How well do first-principles methods describe 1:2 ordered perovskite Ba3MgTa2O9?

### Density
| source | value | notes |
|---|---|---|
| expt. | 7.637 g/cm³ | perovskite, theoretical density from lattice constants |
| expt. | 7.636 g/cm³ | 1:2 ordered hexagonal perovskite, theoretical density from lattice parameters |
| PBE | 7.45 g/cm³ | calculated |
| HSE06 | 7.642 g/cm³ | calculated |
| r²SCAN | 7.61 g/cm³ | calculated |
| r2SCAN+rVV10 | 7.69 g/cm³ | calculated |
| r2SCANh | 7.65 g/cm³ | calculated |

### Static dielectric constant
| source | value | notes |
|---|---|---|
| expt. | 24 | ceramic, sintered at 1640 C |
| expt. | 25 | ceramic, at 10.5 GHz |
| expt. | 24.3 | perovskite, ceramic, microwave frequency, sol-gel route |
| expt. | 24.2 | ceramic, microwave frequency |
| PBE0 | 28.7 | calculated |
| r2SCAN0 | 25.3 | calculated |
| r2SCAN+D4 | 27.3 | calculated |
| PBE | 34.9 | calculated |
| HSE06+D3 | 24.9 | calculated |
| B3LYP | 32.9 | calculated |
| LDA | 28.2 | calculated |
| HSEsol | 26.6 | calculated |
| r2SCAN+D3 | 26.5 | calculated |
| r²SCAN | 27.9 | calculated |
| revPBE | 40.3 | calculated |
| HSE06 | 29 | calculated |
| r2SCANh | 26.9 | calculated |
| PBEsol | 30.6 | calculated |

### Lattice constant a
| source | value | notes |
|---|---|---|
| expt. | 5.774 Å | perovskite, ceramic |
| expt. | 5.782 Å | trigonal |
| expt. | 5.773 Å | hexagonal perovskite, B-site ordered, ceramic, powder XRD |
| PBE0 | 5.773 Å | calculated |
| revPBE | 5.866 Å | calculated |
| optB86b-vdW | 5.78 Å | calculated |
| HSE06+D3 | 5.717 Å | calculated |
| r2SCANh | 5.77 Å | calculated |
| PBE | 5.824 Å | calculated |
| LDA | 5.695 Å | calculated |
| BEEF-vdW | 5.842 Å | calculated |
| vdW-DF-cx | 5.764 Å | calculated |
| HSE06 | 5.773 Å | calculated |
| revTPSS | 5.78 Å | calculated |
| r²SCAN | 5.781 Å | calculated |
| optB88-vdW | 5.799 Å | calculated |
| PBEsol | 5.751 Å | calculated |

### Volume
| source | value | notes |
|---|---|---|
| expt. | 13.65 Å³/atom | diffraction |
| PBE0 | 13.65 Å³/atom | calculated |
| HSE06 | 13.65 Å³/atom | calculated |
| PBE | 14.01 Å³/atom | calculated |
| HSE06+D3 | 13.26 Å³/atom | calculated |
| revPBE | 14.31 Å³/atom | calculated |
| MACE-MPA-0 (machine-learned potential) | 14.14 Å³/atom | calculated |
| vdW-DF3-opt2 | 13.67 Å³/atom | calculated |
| r²SCAN | 13.7 Å³/atom | calculated |
| r2SCAN+D3 | 13.57 Å³/atom | calculated |
| LAK | 14 Å³/atom | calculated |
| LDA | 13.11 Å³/atom | calculated |
| optB86b-vdW | 13.7 Å³/atom | calculated |
| PBEsol | 13.49 Å³/atom | calculated |
| revPBE+D3 | 13.75 Å³/atom | calculated |

### Lattice constant c
| source | value | notes |
|---|---|---|
| expt. | 7.094 Å | hexagonal perovskite, B-site ordered, ceramic, powder XRD |
| expt. | 7.095 Å | hexagonal perovskite, ceramic, 298 K |
| expt. | 7.094 Å | diffraction |
| expt. | 7.067 Å | trigonal |
| HSEsol | 7.037 Å | calculated |
| r²SCAN | 7.103 Å | calculated |
| PBE0 | 7.095 Å | calculated |
| r2SCAN0 | 7.07 Å | calculated |
| vdW-DF3-opt2 | 7.098 Å | calculated |
| vdW-DF-cx | 7.083 Å | calculated |
| HSE06 | 7.094 Å | calculated |
| PBEsol | 7.068 Å | calculated |
| LDA | 7 Å | calculated |
| BEEF-vdW | 7.176 Å | calculated |
| revTPSS | 7.102 Å | calculated |
| AM05 | 7.083 Å | calculated |
| r2SCAN+rVV10 | 7.079 Å | calculated |
| PBE | 7.155 Å | calculated |